With DFT (r2SCAN), we obtain for WNiB (Cmcm, orthorhombic) a ΔHf of -0.28 eV per atom. With DFT (r2SCAN), we obtain for InVO3 (Pmmn) a density ρ of 3.95 g/cm³, an energy relative to the most stable decomposition products of 159 meV/atom and an atomization energy per atom of 5.21 eV per atom. Calculations on BaZn2Ge4 (I4/mmm, tetragonal) with DFT (PBE) yield a magnetization M of 0.00 μB/atom. Calculations on LuIrS (F-43m, cubic) with hybrid DFT (HSE06) yield a theoretical VBM–CBM gap of 0.00 eV. Calculations on Lu2MoO4(SeO3)2 (P-1, triclinic) with DFT (r2SCAN) yield a magnetization M of 0.00 μB/atom. Calculations on HfTaInC (R3m, rhombohedral) with DFT (r2SCAN) yield an elastic shear modulus of 94.1 GPa and an E-modulus of 236 GPa. With GW (G₀W₀@r2SCAN), we obtain for rubidium hexafluoroantimonate (RbSbF6) (R-3, rhombohedral) a theoretical VBM–CBM gap of 10.47 eV. Calculations on NiV4S8 (P-1, triclinic) (double counting: fixed, kelvin: 600) with PBEsol+DMFT at 600 K with a fixed double counting, paramagnetic yield a DMFT spectral gap in the paramagnetic state of 0.0 eV, a DMFT mass enhancement 1/Z of 1.9, a DMFT electronic specific heat coefficient per formula unit of 74.5 mJ/(mol K²), a DMFT long-time local moment along one axis in the paramagnetic state, maximum over sites of 0.9 μ_B and a largest unscreened (instantaneous) local moment along one axis within DMFT of 1.98 μ_B. Calculations on KSn2I5 (I4/mcm, tetragonal) with r2SCAN+rVV10 yield a density ρ of 5.01 g/cm³, an energy relative to the most stable decomposition products of 4 meV/atom and an atomization energy per atom of 2.70 eV per atom. With DFT (r2SCAN), we obtain for Al3SiO5N (P1) a volume of 8.4 Å³/atom. Calculations on KV2O4 (Pnma, orthorhombic) with r2SCAN+U yield a largest site-resolved magnetic moment of 1.25 μ_B, a saturation magnetization of 0.46 T, a magnitude of the spin polarisation of the Fermi-level density of states of 100 % and an energy of the lowest non-ferromagnetic order relative to the ferromagnetic state of 12 meV per magnetic atom. Measurements on Cs2NaAlF6 (R-3m) find a volume of 16.42 Å³/atom (diffraction). With r2SCAN+rVV10, we obtain for Cs2NaAlF6 (Fm-3m, cubic) a volume of 15.5 Å³/atom. With DFT (r2SCAN), we obtain for LaOsIrB2 (Fdd2) a volume of 15.4 Å³/atom. Calculations on RbCuBr3 (Pbcn) with r2SCAN+rVV10 yield a volume of 28.9 Å³/atom. Calculations on Rb2MgPb (P4/nmm, tetragonal) with DFT (r2SCAN) yield a magnetization M of 0.00 μB/atom. Calculations on Sr3CaSn2 (P4_2/mcm, tetragonal) with hybrid DFT (HSE06) yield a theoretical VBM–CBM gap of 0.86 eV. Calculations on PoTe (P3_221, trigonal) with hybrid DFT (HSE06) yield a theoretical Eg (direct) of 0.42 eV. With DFT (r2SCAN), we obtain for GaGe2 (I4_1/amd, tetragonal) a ΔHf of 0.08 eV per atom. Calculations on Cs2KSb (Fm-3m, cubic) with r2SCAN+rVV10 yield a magnetization M of 0.00 μB/atom. Experiment gives NaOH (Cmcm) a formation enthalpy of -425.8 kJ/mol (powder, 298.15 K, solution calorimetry in water). With DFT (r2SCAN), we obtain for caustic soda (NaOH) (P2_1/c, monoclinic) a ΔHf of -1.44 eV per atom. With r2SCAN+rVV10, we obtain for He2NiO2 (R-3m, rhombohedral) a bulk elastic modulus of 26 GPa. Calculations on dipotassium hexaiodorhenate (K2ReI6) (P2_1/c, monoclinic) with DFT (r2SCAN) yield a maximum altermagnetic splitting ΔE_max of 0.06 eV, an average altermagnetic spin splitting of 0.010 eV and an energy of the lowest non-altermagnetic order relative to the lowest altermagnetic order of 2.1 meV per magnetic atom. With HSE06+D3, we obtain for LiCuO2 (C2/m, monoclinic) a theoretical Eg (direct) of 2.83 eV and a density ρ of 4.84 g/cm³. With r2SCAN+rVV10, we obtain for K2LiVP2 (Ibam) a density ρ of 2.43 g/cm³, an energy relative to the most stable decomposition products of -24 meV/atom and an atomization energy per atom of 3.27 eV per atom. With r2SCAN+rVV10, we obtain for CsCaBi (Cmcm) a volume of 43.3 Å³/atom. With DFT (r2SCAN), we obtain for Cs2ZnF4 (I4/mmm, tetragonal) a density ρ of 5.12 g/cm³, an energy relative to the most stable decomposition products of -13 meV/atom and an atomization energy per atom of 3.75 eV per atom. Calculations on LiVN2 (Pna21) with derived from the RPA on formation and cohesion (on PBEsol's orbitals) yield an E_form(RPA) normalised by the number of N atoms of -1.48 eV. Calculations on SrCa5Sn3 (Cccm, orthorhombic) with DFT (PBE) yield a volume of 37.3 Å³/atom. Calculations on Li5SiP3 (Imm2, orthorhombic) with DFT (r2SCAN) yield a volume of 15.8 Å³/atom. Calculations on Cs3(OH)3·2H2O (Amm2, orthorhombic) with DFT (r2SCAN) yield a volume of 14.2 Å³/atom. With HSEsol, we obtain for AgTaSe2 (P6_3/mmc, hexagonal) a volume of 19.1 Å³/atom. Experiment gives Al2S3 (P61) a band gap of 4.1 eV. Calculations on dialuminum trisulfide (Al2S3) (R-3c, rhombohedral) with G0W0 with the Wannier-Mott model (from r2SCAN) (remark: with the Wannier-Mott model standing in for that equation, estimated for the indirect exciton, with the direct one at 4.04 eV) yield a theoretical Eg^opt (G0W0+BSE) of 3.73 eV.